When orthorhombic F4 O1 Os1 (P2₁2₁2₁, no. 19) is calculated with HSE06, the theoretical bandgap energy is 2.5 eV.
We ran r2SCAN with spin-orbit coupling on Li2HgI4 (P-4m2) and found that its linear-in-k spin-splitting parameter of the valence band edge from r²SCAN is 0.32 eV Å and its r2SCAN VBM valley splitting is 0.000 meV.
When tetragonal Fe1 Li1 P1 (P4/nmm, no. 129) is calculated with r2SCAN+rVV10, the hyperbolic bandwidth is 0.00 eV, the C* (CIE L*C*h) is 1, the CIELAB L* is 73, the CIE a* is -1, the yellowness (b*) is 0.00 and the flat-surface solar absorptance is 56 %.
When tetragonal Ba1 Be1 F4 (I4₁/a, no. 88) is calculated with r2SCAN, the ε_elec from r2SCAN is 2.19.
When tetragonal O5 V2 (I-4, no. 82) is calculated with a learned potential, harmonic, on a structure that the potential relaxed and DFT didn't, the lowest Γ-point optical phonon frequency from a machine-learned potential (negative if imaginary) is -795 1/cm, the maximum phonon frequency at Γ from a machine-learned interatomic potential (no NAC) is 1036 1/cm, the lowest vibrational wavenumber among modes that double the unit cell (machine-learned force field, negative when imaginary) is -795 1/cm, the largest imaginary phonon frequency from a machine-learning potential (given as negative, 0 if none) is -795 1/cm and the MLIP maximum phonon frequency is 1039 1/cm. Measurements on O5 V2 (Pmmn) find a highest zone-centre phonon of 992 cm⁻¹ (Raman spectroscopy).
We ran r2SCAN+rVV10 on cubic Pb1 Po1 (100) (Fm-3m, no. 225) and found that its surface energy per unit area is 0.3 J m⁻².
We ran r2SCAN on tetragonal Li1 Mg2 Pd2 Sb2 (P-4m2, no. 115) and found that its room-temperature resistivity is 14 μΩ·cm.
We ran r2SCAN+U on elpasolite-type K₂LiFeF₆ and found that its heat of formation is -3.0 eV/atom.
We ran r2SCAN on tetragonal Ge2 Ir2 Th1 (I4/mmm, no. 139) and found that its net magnetic moment μ is 0.0 Bohr magnetons per atom.
When CsPdBr3 (Fmmm) is calculated with r2SCAN+rVV10, the heat of formation is -1.0 eV/atom.
When rhombohedral Ba1 Nb2 O6 (R3m, no. 160) is calculated with r2SCAN, the average volume per atom is 14 Å³ per atom. As measured, Ba1 Nb2 O6 (P21/c) has a volume of 13.86 Å³/atom (diffraction).
When γ-Pb₃V₂O₈ is calculated with r2SCAN, the largest principal effective mass of holes is 3.39 m0, the energy separation between the highest and second-highest valence bands at the VBM k-point is 0.66 eV, the minimum CB to CB+1 separation ΔE_min around the CBM is 0.00 eV, the smallest energy separation to the next band among states near the valence band maximum is 0.41 eV and the complexity factor Nv*K* for electrons is 3.5.
We ran HSE06 on trigonal Bi1 Br3 Ge1 S1 (P3m1, no. 156) and found that its theoretical bandgap energy is 2.4 eV.
We ran r2SCAN on cubic perovskite RbCdF₃ and found that its high-frequency dielectric constant is 2.30, its frequency of the lowest-lying optic mode at the zone centre is 68 1/cm and its highest Γ-point phonon frequency including LO–TO splitting is 474 1/cm.
We ran r2SCAN with independent particles and G0W0's gap, where absorption reaches 1 per μm on monoclinic F6 Hg3 Sn1 (P2₁/c, no. 14) (gap: G0W0, wavelength: 589, thickness: 500) (remark: by direct transitions alone, 0.10 eV above the indirect gap) and found that its photon energy at α = 1 × 10⁴ cm⁻¹ is 4.68 eV.
When SrPoO3 (Pnma) is calculated with r2SCAN+rVV10, the net magnetic moment μ is 0.0 Bohr magnetons per atom.